DFT results

| compound | space group | functional | average volume per atom [Å3/atom] | lab value |
|---|---|---|---|---|
| wurtzite ZnS | P63mc | revPBE | 20.7 | volume 19.81 Å³/atom (diffraction) |